Simulation summary

Compound	Space group	System	Functional	Remark	Result	lab value
ScAl2CNO	R-3m, No. 166	-	LDA	doubtful: the gap is so narrow that the bands may be crossed or inverted	calculated Eg (direct) 0.607 eV	-
BaNi2Cu3	P6/mmm, No. 191	-	r2SCAN	-	E_f 0.08 eV per atom	-
Cs2K2OAt2	I4/mmm	-	HSE06	doubtful	directionally averaged hole effective mass (harmonic mean) 3.494 m₀	-
ZrSHCl	R3m, No. 160	[1-100] axis strained uniaxially by +1.2%	r²SCAN+D3(BJ)	-	lowest zone-center optical phonon frequency (negative if imaginary) 182.8 1/cm	-
Ta2Au3	Fmmm, No. 69	-	HISS	-	atomic volume 17.3 Å3/atom	-
Ag2Ga2TeSe3	C2, No. 5	-	HSE06	-	highest Γ-point phonon frequency of the simulation cell 236.0 1/cm	-
MgSe	R3m, No. 160	-	PBEsol	doubtful: two programs disagree under PBEsol	lowest zone-center optical phonon frequency (negative if imaginary) 47.43 1/cm	-
In4GeBi2S	I-42m, No. 121	-	r2SCAN	-	unit-cell edge length a 6.396 angstrom; cell length c 12.90 angstrom; mass density 6.176 g cm⁻³; average nearest-neighbour interatomic distance 2.723 angstrom	-
Pd2InSn	P4/mmm	-	PBEsol	-	E_f -0.48 eV per atom	-
Ca2OBrI	C2/m, No. 12	-	r2SCAN	without LO-TO splitting	highest phonon wavenumber at q = 0 (without LO–TO splitting) 513 1/cm	-
Mg2SiGeSb4	I-4, No. 82	-	PBEsol	doubtful	ε∞ (isotropic average) 14.87; long-wavelength index of refraction (isotropic average) 3.856	-
Zr4Al	I4/m	-	r2SCAN	-	atomic volume 21.7 Å3/atom	-
ZrTi2SnS8	P2/m, No. 10	ε_biax = -0.75% in the (001) plane	HSE06+D3(BJ)	-	calculated Eg (direct) 1.183 eV	-
BAl3P3As	Pmm2, No. 25	-	PET-OMAD-S (machine-learned potential)	without LO-TO splitting	highest phonon wavenumber at q = 0 (without LO–TO splitting) 619 1/cm	-
Hf6CNO	P312	-	HSE06	-	density of electronic states g(E) within roughly 0.2 eV on either side of the Fermi level 0.469 states/eV per atom	-
BaCd2Ge2	I4/mmm	-	PBEsol	-	mass density 6.941 g cm⁻³; average nearest-neighbour interatomic distance 2.838 angstrom; unit-cell edge length a 4.647 angstrom; cell length c 11.24 angstrom; Cd-site bond length averaged over the 4 nearest neighbours 2.786 angstrom	a = 4.678, c = 11.44 Å (298 K, diffraction)
Y4AsSbBi2	P2/m	-	PET-MAD-S 1.6 (machine-learned potential)	without LO-TO splitting	highest phonon wavenumber at q = 0 (without LO–TO splitting) 171 1/cm	-
Ba3Sr3P3ICl2	Cm, No. 8	ε_biax = -3.6% in the (001) plane	vdW-DF-cx	-	calculated VBM–CBM gap 1.46 eV	-
SnSi7	Cm, No. 8	+1.6% biaxial strain in (001), no Poisson relaxation	HSE06	without LO-TO splitting	highest phonon wavenumber at q = 0 (without LO–TO splitting) 498 1/cm	-
WTi3N4	P3m1, No. 156	-	HSE06	-	bulk modulus B0 237 GPa	-
Cd5OSe4	I-4m2, No. 119	-	LDA	-	atomic volume 24.4 Å3/atom	-
Rb2TeS2	Cmc21, No. 36	ε_biax = +1% in the (001) plane	TASK	-	calculated Eg (direct) 1.889 eV	-
AlBAs2	P-4m2	-	r2SCAN	without LO-TO splitting	highest phonon wavenumber at q = 0 (without LO–TO splitting) 631 1/cm	-
PtGaGe	F-43m, No. 216	using the CoGaGe cell parameters	HSE06	-	density of electronic states g(E) within roughly 0.2 eV on either side of the Fermi level 0.273 states/eV per atom; avg. Fermi velocity vF 11.09 10⁵ m/s	-
Ga5AlP3As3	P3m1, No. 156	-	HSE06	-	calculated Eg (direct) 1.778 eV	-
Sr4TeSe3	R-3m, No. 166	-	r²SCAN+D3(BJ)	-	atomic volume 31.9 Å3/atom	-
K2CaCdSb2	P-4m2, No. 115	[100] axis strained uniaxially by -1.2%	AM05	-	atomic volume 34.1 Å3/atom	-
Cu2Co	P-3m1, No. 164	-	EAM (force field)	without LO-TO splitting	highest phonon wavenumber at q = 0 (without LO–TO splitting) 246 1/cm	-
ReRh2	Immm	-	PBEsol+DMFT	-	highest long-lived on-site d-electron moment in the paramagnetic (PM) phase 0.074 Bohr magnetons; largest instantaneous d-electron local moment 1.281 Bohr magnetons; quasiparticle mass enhancement factor m*/mb 1.099	-
ScZrSi2As2	P4mm	-	SG4	-	atomic volume 17.6 Å3/atom	-
Ga2AsP	P-4m2, No. 115	4/4 SL	PET-OMat-S (machine-learned potential)	-	atomic volume 22.3 Å3/atom	-
TaNbWMo	F-43m, No. 216	-	PBEsol	-	ρ(300 K) 4.2 μΩ-cm	-